Calculated properties

- H1 O1 Sc1 Se1 in P21/m: r2SCAN meta-GGA heat of formation -2.0 eV/atom
- NaBiF4 in P4/mmm: DFT (PBEsol) (remark: doubtful) harmonic mean of the directional hole effective masses 2.332 m₀
- Zr-Mo compound ZrMo in P4/nmm: EAM (force field) V/N 19 Å^3/atom
- Ba-Ag compound BaAg5 in F-43m: MS2 (remark: doubtful: it includes the strain energy of another functional's geometry) heat of formation -0.1 eV/atom
- lead cadmium sulfide PbCdS2 in P3m1, at the lattice parameters of PbCdSe2: rVV10 (remark: without LO-TO splitting) highest phonon wavenumber at q = 0 (without LO–TO splitting) 268 cm⁻¹
- Hf1 S4 Se6 Sn4 in P3m1: r²SCAN0 computed lowest direct bandgap 2.712 eV
- As1 Cu1 Na1 O4 in I-4: PBEsol+U largest atomic spin magnetic moment 0.729 Bohr magnetons
- LiNbO3-type MgTiO3: DFT-LDA computed energy band gap 3.4 eV [observed: MgTiO3 (geikielite, R-3): band gap = 3.7 eV]
- HfRhPtGa in I-4m2: DFT (PBEsol) DOS within ~0.2 eV of E_F 0.224 states/eV per atom, Fermi velocity averaged over the Fermi surface 3.340 10⁵ m/s, arithmetic mean of the Voigt and Reuss shear moduli 57.87 GPa, modulus of elasticity (Hill average) 158.9 GPa, elastic modulus C11 237.8 GPa, elastic modulus C12 207.0 GPa
- Br1 Cl5 Cs1 Ge1 Tl1 in Imm2: HSE06 hybrid DFT computed energy band gap 3.1 eV
- Be1 Ca3 N2 O1 in P4/mmm: r2SCAN meta-GGA lattice parameter a 3.512 Å, c-axis lattice parameter 8.126 Å, calculated density 2.871 g/cm³, mean distance to the closest neighbouring atom 1.998 Å
- V-Mo compound V3Mo5 in P4/mmm: SG4 heat of formation -0.1 eV/atom
- Mg4 Se2 Sn1 Te3 in R3m: BEEF-vdW V/N 26 Å^3/atom
- Y-Co-Al compound YCoAl5 in P4/mmm: HSE06 hybrid DFT computed energy band gap 0.0 eV
- Pb1 S2 Sn4 Te4 Zn1 in Cm: DFT (PBEsol) speed of sound (shear waves, polycrystal) 1.453 km/s, Debye temperature Θ_D from the average sound velocity 156.7 K
- Cu3AsS4 in P-43m, +1% biaxial strain in the (111) plane: HSE06 hybrid DFT V/N 19 Å^3/atom [observed: unstrained Cu3AsS4 (Pmn21): volume = 18.27 Å³/atom (diffraction)]